DFT results

* LuBa2Cu3O6 (P4/mmm): GGA-PBEsol cell volume per atom 14.2 Å³/atom; vs experiment: volume 14.55 Å³/atom (diffraction)
* FeBaO3 (Pm-3m): r²SCAN cell volume per atom 12.2 Å³/atom; vs experiment: FeBaO3 (R3m): volume 13.08 Å³/atom (293 K, diffraction)
* CdO (F-43m): r²SCAN cell volume per atom 16.5 Å³/atom; vs experiment: CdO (Fm-3m): volume 12.94 Å³/atom (diffraction)
* alpha-Ta: GGA-PBEsol cell volume per atom 17.7 Å³/atom; vs experiment: volume 18.01 Å³/atom (diffraction)
* ScAlN2 (P4/mmm): MACE-MPA-0 (machine-learned potential) cell volume per atom 10.2 Å³/atom
* Pd4S (P-42_1c): GGA-PBE cell volume per atom 15.2 Å³/atom
* InAl3Sb3N (R3m): MACE-MPA-0 (machine-learned potential) cell volume per atom 24.8 Å³/atom
* ZrTiS4 (P21212): GGA-PBE cell volume per atom 21.1 Å³/atom
* BiSrSbO6 (P312): GGA-PBEsol cell volume per atom 15.2 Å³/atom
* SnPbTe2 (R-3m): GGA-PBE cell volume per atom 34.7 Å³/atom
* PdCo3Si4 (R3): r²SCAN cell volume per atom 11.4 Å³/atom
* VNb2CN2 (Amm2): r²SCAN cell volume per atom 10.3 Å³/atom